First-principles data

Pb<sub>4</sub>CdTe<sub>5</sub> in I4/mmm / rMS-RPBEl (remark: doubtful: the gap is so narrow that the bands may be inverted) / mean electron mass: 0.15 electron masses
1T-tantalum diselenide, +1.6% uniaxial strain along [11-20] / BEEF-vdW / lowest optical phonon at the zone centre (negative if imaginary): 134.4 cm⁻¹
Pt<sub>2</sub>NaTe<sub>3</sub> in R-3m / r2SCAN+SOC / energy of formation: -0.55 eV per atom
Pd<sub>3</sub>LiNaO<sub>4</sub> in Imm2 / r2SCAN / volume: 11.9 Å³ per atom
scandium disilicate in P2<sub>1</sub>/c / r2SCAN / density: 3.421 g/cm³ / mean distance to the nearest neighbour: 1.705 Å / lattice constant a: 4.682 Å / lattice constant b: 10.18 Å / lattice constant c: 5.292 Å / β of the conventional cell: 96.76 ° [measured: Sc2Si2O7 (thortveitite, C2/m): density = 3.3 g/cm³]
Ti4AuAsO2 in P-6m2 / MACE-MPA-0 (machine-learned potential) (remark: doubtful: it relaxed to a cell whose proportions differ from the given one's by over 8%) / lowest optical phonon at the zone centre (negative if imaginary): 56.33 cm⁻¹
AlWO<sub>4</sub> in Cmmm, -4.5% uniaxial strain along [001], other dimensions held / r2SCAN / mean distance to the nearest neighbour: 1.866 Å / shortest distance from O to its first shell of neighbours: 1.853 Å / longest distance from O to its first shell of neighbours: 1.979 Å
TiCuAl6 in P4/mmm / HSE06 / density of states within about 0.2 eV of the Fermi level: 0.439 states/eV per atom
Mg3Zn4Te7 in R3m / PBEsol / bulk modulus: 43 GPa
SnGeTe2 in Pm / LDA / energy of mixing from GeTe and SnTe in the R3m structure: 26.16 meV/atom / highest zone-centre vibration of the computed cell: 129.2 cm⁻¹
silica in I-42d, +2% uniaxial strain along [110] / r2SCAN+D3(BJ) / volume: 14.8 Å³ per atom [measured: unstrained SiO2 (P3221): volume = 12.56 Å³/atom (diffraction)]
AlZrSc in P4/nmm / SevenNet-l3i5 (machine-learned potential) / volume: 21.2 Å³ per atom
KLiCu2Br4 in I222, +0.5% uniaxial strain along [010] / PBEsol (remark: without LO-TO splitting) / top optical phonon: 304 cm⁻¹
Nb<sub>2</sub>V<sub>2</sub>CN<sub>3</sub> in P4mm / PBEsol / density of states within about 0.2 eV of the Fermi level: 0.705 states/eV per atom
wurtzite AlAs in P63mc / sX-LDA / calculated smallest direct gap: 2.169 eV [measured: AlAs (zincblende, F-43m): smallest direct gap = 3.03 eV (300 K, excitonic gap, high impurity content, photoluminescence)]
YRhSi in P4/nmm / PET-OMat-S (machine-learned potential) / volume: 18.9 Å³ per atom